Simulation summary

When bulk Tl3AsSe3 (R3m) is measured, the band gap is 1.3 eV. Calculations on the (11-20) surface of Tl3AsSe3 (R3m) (14.6 Å film) with revPBE yield a computed direct band gap of 0.972 eV.
Experimentally, bulk GeS (Pnma) has a smallest direct gap of 1.7 eV (single crystal, 20 K, photoreflectance). With rev-vdW-DF2, we obtain for a 2D form of orthorhombic germanium monosulfide (2 monolayers) a computed direct band gap of 1.405 eV.
With TPSS, we obtain for the (010) ordered In$_{0.2}$Ga$_{0.4}$Al$_{0.4}$As surface (Imm2) (8.1 Å slab) a computed direct band gap of 1.359 eV.
With PBE+D3(BJ), we obtain for a 2D form of ordered InTe$_{0.5}$Se$_{0.5}$ (Cm) (2 monolayers) a computed direct band gap of 1.007 eV.
With PBE0@PBE, we obtain for the (11-20) ordered AlAs$_{0.5}$Sb$_{0.5}$ surface (P3m1) (6.3 Å slab) a computed direct band gap of 2.139 eV.
In the lab, bulk CaSe (NaCl structure, Fm-3m) shows a smallest direct gap of 4.9 eV (2 K, at X). Calculations on the (110) rock-salt calcium selenide surface (Fm-3m) (8.3 Å slab) with PBE0@PBE yield a computed direct band gap of 3.651 eV.
With DFT-LDA, we obtain for the (11-20) Sr$_{2}$CaF$_{6}$ surface (P-3m1) (3.9 Å slab) a computed direct band gap of 6.009 eV.
When bulk ZnO (zinc blende, F-43m) is measured, the band gap is 3.27 eV. Calculations on the (110) zinc(II) oxide surface (F-43m) (9.8 Å slab) with GGA-PBE yield a computed direct band gap of 1.143 eV.
Calculations on Bi3SbSeTe5 (Cm) with HSE06@PBE yield a computed direct band gap of 0.337 eV.
Calculations on a 2D form of ordered BiSbSe$_{0.5}$Te$_{2.5}$ (Pm) (2 monolayers) with HSE06@PBE yield a computed direct band gap of 0.758 eV.
In the lab, bulk Si (Fd-3m) shows a smallest direct gap of 3.48 eV. With GGA-PBE, we obtain for the (110) surface of diamond cubic Si (Fd-3m) (9.6 Å film, hydrogen-capped) a computed direct band gap of 1.051 eV.
In experiments on GeSe (Pnma), the smallest direct gap is 1.52 eV (nanostructure, 4 layers, diffuse reflectance). Calculations on a sheet of alpha-GeSe (Pnma) (1 layer) with HSE yield a computed direct band gap of 1.592 eV.
Calculations on the (001) HfMoN$_{2}$O$_{2}$ surface (C2/m) (13.0 Å slab) with GGA-PBEsol yield a computed direct band gap of 1.311 eV.
With HSE06@PBE, we obtain for the (010) Li$_{3}$Al$_{2}$GaO$_{6}$ surface (C2/m) (8.5 Å slab) a computed direct band gap of 5.121 eV.
Experimentally, bulk ZnGeP2 (chalcopyrite, I-42d) has a smallest direct gap of 2.37 eV (300 K, A transition, pseudodirect material). With GGA-PBE, we obtain for the (110) surface of chalcopyrite ZnGeP2 (I-42d) (7.8 Å film) a computed direct band gap of 1.087 eV.
Calculations on ordered InSe$_{0.5}$S$_{0.5}$ (R3m) with HSE06@PBE yield a computed direct band gap of 1.109 eV.
With r²SCAN, we obtain for the (11-20) layered LCO surface (R-3m) (8.5 Å slab) a computed direct band gap of 0.339 eV.
Calculations on a sheet of 3R-MoS2 (R3m) (2 layers) with DFT-LDA yield a computed direct band gap of 1.757 eV.
With HSE, we obtain for ordered ZnSe$_{0.2}$Te$_{0.8}$ (R3m) a computed direct band gap of 1.663 eV.
Experimentally, BaZrS3 (Pnma) has a band gap of 1.92 eV (single crystal, 295 K, band-to-band photoluminescence). Calculations on perovskite BaZrS3 (Pnma) with HSE yield a computed direct band gap of 1.820 eV.
Calculations on the (001) ordered Ge$_{0.5}$Si$_{0.5}$O$_{2}$ surface (P2$_{1}$) (7.1 Å slab) with HSE06@PBE yield a computed direct band gap of 4.786 eV.
As measured, bulk C (diamond, Fd-3m) has a smallest direct gap of 7.02 eV (single crystal, 295 K, type IIb, optical). Calculations on the (110) surface of C (Fd-3m) (6.3 Å film, hydrogen-capped) with HSE06@PBE yield a computed direct band gap of 3.023 eV.
With r²SCAN, we obtain for the (100) IrSbTe surface (Pca2$_{1}$) (6.4 Å slab) a computed direct band gap of 0.667 eV.
Experiment gives BN (hexagonal (h-BN), P63/mmc) a smallest direct gap of 6.45 eV (film, doped, 300 K, photocurrent excitation spectroscopy). With HSE03, we obtain for the (11-20) wurtzite boron nitride surface (6.4 Å slab) a computed direct band gap of 5.193 eV.
With r²SCAN, we obtain for the (001) scheelite-type silver perrhenate surface (11.6 Å slab) a computed direct band gap of 2.358 eV.
Measurements on bulk SnO (P4/nmm) find a smallest direct gap of 2.27 eV. Calculations on a 2D form of alpha-stannous oxide (P4/nmm) (2 monolayers) with r2SCAN+rVV10 yield a computed direct band gap of 2.497 eV.
Calculations on the (11-20) surface of InAlAsSb (P3m1) (8.6 Å film) with HSEsol yield a computed direct band gap of 1.788 eV.
Experimentally, bulk As2Se3 (phase not stated) has a smallest direct gap of 2.2 eV (single crystal, optical absorption and photoconduction). With HSE06+D3(BJ), we obtain for a 2D form of arsenic selenide (R-3m) (thickness 1 layer) (remark: doubtful: the k-points may have missed a band edge, or a crossing of bands) a computed direct band gap of 1.500 eV.
With HSE06@PBE, we obtain for the (10-10) wurtzite germanium carbide surface (P6$_{3}$mc) (5.6 Å thick hydrogen-passivated film) a computed direct band gap of 3.953 eV.
Calculations on the (100) surface of CaCdF4 (Pmmn) (7.8 Å film) with PBE0@PBE yield a computed direct band gap of 6.684 eV.
As measured, Mg0.25Zn0.75O (alloy, P63mc) has a band gap of 3.83 eV (film, optical absorption). Calculations on ordered Mg$_{0.25}$Zn$_{0.75}$O (Amm2) with GGA-PBEsol yield a computed direct band gap of 1.220 eV.
As measured, bulk In2O3 (Ia-3) has an optical gap of 3.7 eV (roughly, the onset of strong absorption, above a weak onset, at an unstated temperature). With HSE06@PBE, we obtain for the (0001) surface of corundum-type In2O3 (R-3c) (9.6 Å film) a computed direct band gap of 2.989 eV.